Simulation summary

| Formula | Symmetry | Case | lab value | Functional | Remark | Result |
|---|---|---|---|---|---|---|
| LuGaAl2O6 | R3 | - | - | MACE-MPA-0+D3(BJ) (machine-learned potential) | - | elastic constant C44 94.11 GPa; Poisson's ratio (Hill average) 0.294; longitudinal speed of sound in a polycrystal 7.051 km/s; transverse speed of sound in a polycrystal 3.805 km/s; elastic Debye temperature 588.0 K |
| Pb2InNbO6 | P4/mmm | - | - | PBEsol | doubtful | hole mass (harmonic mean over directions) 0.669 m_e |
| CdHgBr4 | P-4m2 | under biaxial strain of +0.75% in the (001) plane | - | PBE+D3(BJ) | - | lattice constant a 4.205 Å; lattice constant c 11.26 Å; density 5.275 g/cm³; mean distance to the nearest neighbour 2.651 Å; shortest distance from Cd to its first shell of neighbours 2.635 Å; longest distance from Cd to its first shell of neighbours 2.635 Å |
| Hf2MoN3 | P-3m1 | - | - | SevenNet-0 (machine-learned potential) | without LO-TO splitting | highest zone-center phonon frequency 501 cm⁻¹ |
| Al7P3As4 | C2 | - | - | SevenNet-l3i5 (machine-learned potential) | - | bulk modulus 77 GPa |
| NiAgCuIn | Pmmm | - | - | vdW-DF-cx | - | formation energy 0.06 eV per atom |
| Cr3AsO7 | R3m | - | - | PBE+U | - | net magnetic moment 0.82 μB per atom |
| Sm2MnRhO6 | P2_1/c | - | - | PBE+U | - | lattice constant a 5.457 Å; lattice constant b 5.861 Å; lattice constant c 9.195 Å; β of the conventional cell 124.7 ° |
| S | Pbam | - | - | r²SCAN | - | density of states within about 0.2 eV of the Fermi level 0.419 states/eV per atom; mean Fermi velocity 8.987 10⁵ m/s |
| corundum-type In2O3 | R-3c | -1% biaxial strain in the (0001) plane | unstrained In2O3 (R-3c): a = 5.487, c = 14.51 Å (diffraction); unstrained In2O3 (α, corundum, R-3c): density = 7.3115 g/cm³ | PBE | - | lattice constant a 5.525 Å; lattice constant c 14.92 Å; density 7.014 g/cm³; mean distance to the nearest neighbour 2.149 Å; shortest distance from O to its first shell of neighbours 2.149 Å; longest distance from O to its first shell of neighbours 2.281 Å |
| Fe5Hg3Ge2 | Cmcm | - | - | PBE | - | net magnetic moment 1.16 μB per atom |
| PbHgS2 | R3m | - | - | rev-vdW-DF2 | - | elastic constant C13 26.68 GPa; elastic constant C33 99.14 GPa; elastic constant C44 4.27 GPa; Poisson's ratio (Hill average) 0.395; longitudinal speed of sound in a polycrystal 2.663 km/s; transverse speed of sound in a polycrystal 1.111 km/s |
| La2YLuO6 | Pm | -3% [001] uniaxial strain | - | MACE-MPA-0+D3(BJ) (machine-learned potential) | - | volume 14.8 Å³ per atom |
| VNbCN | R3m | under biaxial strain of -0.8% in the (0001) plane | - | r²SCAN+rVV10 | - | theoretical band gap 0.00 eV |
| GaB2N3 | Imm2 | - | - | LDA | doubtful: it includes the strain energy of another functional's geometry | formation energy -1.13 eV per atom |
| MnFeGaAs | P2_1 | - | - | LDA | - | theoretical band gap 0.00 eV |